First-principles data

Compound	Symmetry	Case	Functional	Remark	Result	expt.
ZrTaTi<sub>2</sub>Si<sub>4</sub>	Pmmm	-	PBEsol	-	longest center-to-vertex distance in the Zr coordination polyhedron 2.947 Å	-
ordered In<sub>0.4</sub>Ga<sub>0.6</sub>N	R3m	-	LDA	doubtful: it includes the strain energy of another functional's geometry	formation energy per atom -0.5 eV atom⁻¹	-
TaNbC	P3m1	-	PBEsol	doubtful	Drude plasma frequency for light polarized along c 3.188 eV	-
GaBNP	P-6m2	on the lattice of AlBNP	PBE+D3(BJ)	-	theoretical min. direct gap 0.906 eV	-
TaTe<sub>2</sub>	-	atomically thin sheet	PBE	-	mean NN distance 2.811 Å; separation of the outermost nuclei along the surface normal 3.661 Å; a 3.695 Å; Te-site bond length averaged over the 3 nearest neighbours 2.811 Å	-
HfCr<sub>6</sub>Ga<sub>6</sub>	Immm	-	PBE	-	average volume per atom 14 Å³ per atom	-
HfSnSe<sub>4</sub>	P-4m2	at 1.5 GPa	PBEsol	-	a 4.529 Å; cell parameter along the c axis 6.954 Å; density 7.136 g/cc; mean NN distance 2.636 Å; minimum first-shell distance around Hf 2.585 Å; longest center-to-vertex distance in the Hf coordination polyhedron 2.585 Å	-
Ga2AlP3	P3m1	on the lattice of Ga2AlAs3	PBEsol	-	elastic tensor component C<sub>13</sub> 11.98 GPa; elastic tensor component C<sub>33</sub> 120.4 GPa; elastic tensor component C<sub>44</sub> 40.72 GPa	-
cubic SrVO<sub>3</sub>	-	-1.2% biaxial strain in the (110) plane	PBEsol	-	average volume per atom 11 Å³ per atom	unstrained SrVO3 (Pm-3m): volume 11.32 Å³/atom (diffraction)
cubic ZrO<sub>2</sub>	-	-	PBEsol	-	density 6.314 g/cc	density 5.89 g/cm³ (cubic, single crystal)
AuAlO2	P3m1	-	PBEsol	-	formation energy per atom -1.4 eV atom⁻¹	-
Ni<sub>2</sub>InSb	Pmn2<sub>1</sub>	-4.5% uniaxial strain along [001]	PBEsol	-	a 3.926 Å; b 6.182 Å; cell parameter along the c axis 5.232 Å; density 9.258 g/cc; mean NN distance 2.571 Å; minimum first-shell distance around Sb 2.539 Å	-